DFT results

[PBEsol] PtMnO2 [R-3m]: net spin moment = 0.5 Bohr magnetons per atom
[AK13] SrMnGa3 [Pm-3m]: net spin moment = 0.0 Bohr magnetons per atom
[PBEsol] cubic BaFeO3 [Pm-3m], +2.4% uniaxial strain parallel to [001]: net spin moment = 0.7 Bohr magnetons per atom; vs lab value: unstrained BaFeO3 (cubic perovskite, Pm-3m): saturation moment per atom 0.7 μB (powder, in a saturating field, magnetisation)
[r²SCAN+SOC] Nb3WFe2 [P4/mmm], ferromagnetic configuration: net spin moment = 0.4 Bohr magnetons per atom
[LDA+U] Mn3FePb2F12 [C2]: net spin moment = 1.1 Bohr magnetons per atom
[r²SCAN] TiVO4 [I-4m2], (001) plane strained biaxially by -1.5%: net spin moment = 0.2 Bohr magnetons per atom
[PBEsol] Sr2ScRuO6 [P-1]: net spin moment = 0.3 Bohr magnetons per atom
[PBEsol+SOC] CrI2 [Cmc21]: net spin moment = 1.3 Bohr magnetons per atom
[HSE06] Ni7Cu2 [P-62m]: net spin moment = 0.6 Bohr magnetons per atom
[r²SCAN] BaSrCaRuO6 [F-43m] (remark: not the ground state): net spin moment = 0.2 Bohr magnetons per atom
[PBEsol+SOC] C12H11Cl3CoN6 [P-1], at 3 GPa: net spin moment = 0.1 Bohr magnetons per atom
[HSEsol] Ti3MoRu3Co [P4mm], +3% biaxial strain in the (100) plane: net spin moment = 0.3 Bohr magnetons per atom
[HSEsol] Mn3Al2Si [Cmmm]: net spin moment = 1.7 Bohr magnetons per atom
[PBEsol] FeCo3Zn4 [P4/mmm], +3% biaxial strain in the (001) plane, other dimensions held: net spin moment = 0.7 Bohr magnetons per atom
[r²SCAN+SOC] GdOH [R-3m]: net spin moment = 2.3 Bohr magnetons per atom
[HSE06] Fe6GaTl [P4/mmm], +1.5% biaxial strain in the (001) plane: net spin moment = 2.1 Bohr magnetons per atom
[LDA+SOC] NbMn2Ga [Fm-3m], ferromagnetic configuration: net spin moment = 0.5 Bohr magnetons per atom
[SCAN] L12 FePt3 [Pm-3m] (remark: not the ground state): net spin moment = 1.2 Bohr magnetons per atom; vs lab value: FePt3 (disordered fcc, Fm-3m): saturation moment per atom 1 μB (disordered by cold working, low temperature)
[PBEsol] Ru4CuRh3Co6 [Pm]: net spin moment = 0.8 Bohr magnetons per atom
[PBEsol+SOC] ZrFe2In5 [I4/mmm]: net spin moment = 0.5 Bohr magnetons per atom
[TM] TiAu2 [I4/mmm], shear strain of +3.6% between the [100] and [001] directions: net spin moment = 0.1 Bohr magnetons per atom
[rev-vdW-DF2] VFeNi2 [P4/mmm], (001) plane strained biaxially by +1% (remark: doubtful): net spin moment = 0.2 Bohr magnetons per atom
[r²SCAN] RuTiTaO6 [P4_2nm], (001) plane strained biaxially by -1.5%: net spin moment = 0.1 Bohr magnetons per atom
[OFR2] Fe2Pt7 [P-31m]: net spin moment = 0.9 Bohr magnetons per atom